Computed values

HSE06+D3(BJ) run on InGaS3 (Cmc2_1), ε_[100] = -1%, uniaxial finished: volume = 21 Å³ per atom
DFT-r2SCAN run on Zr8Sn3Ge (P422) finished: volume = 22 Å³ per atom
DFT-HSE06 run on TiWVC3 (P3m1), +1% biaxial strain in the (10-10) plane finished: volume = 10 Å³ per atom
rVV10 run on Bi4As2Se3 (P-3m1), -3% uniaxial strain along [1-100] finished: volume = 29 Å³ per atom
MACE-MPA-0 (machine-learned potential) run on AuSn (Cmcm) (remark: doubtful: it relaxed to a cell whose proportions differ from the given one's by over 8%) finished: volume = 23 Å³ per atom [observed: AuSn (P63/mmc): volume 22.35 Å³/atom (diffraction)]
rVV10 run on SnCdTe2 (P3m1), -1.5% (0001) biaxial strain finished: volume = 37 Å³ per atom
DFT-HSE06 run on Lu2C3N6 (R-3c) finished: volume = 15 Å³ per atom [observed: volume 15.13 Å³/atom (293 K, diffraction)]
DFT-r2SCAN run on Cs3Bi2Br9 perovskite, +3% (0001) biaxial strain finished: volume = 41 Å³ per atom [observed: unstrained Cs3Bi2Br9 (P-3m1): volume 38.79 Å³/atom (diffraction)]
DFT-r2SCAN run on WNi2 (P6/mmm) finished: volume = 12 Å³ per atom
HSEsol run on Ti4N3 (Cmmm), -0.75% uniaxial strain along [010] finished: volume = 10 Å³ per atom
PET-OMat-S+D3(BJ) (machine-learned potential) run on In3AlBi4 (P-43m) finished: volume = 37 Å³ per atom
DFT-r2SCAN run on Ga3AlSbAs3 (Pm) finished: volume = 24 Å³ per atom
optPBE-vdW run on Ba2Cu3Se5 (Cmmm) finished: volume = 28 Å³ per atom
DFT-PBEsol run on Cs2KRbSeS (I2_12_12_1) finished: volume = 42 Å³ per atom
PET-MAD-S 1.6 (machine-learned potential) run on CdTl2Cl2 (I4/mmm) finished: volume = 37 Å³ per atom
MACE-MPA-0 (machine-learned potential) run on Ti4C5 (I4/m) finished: volume = 11 Å³ per atom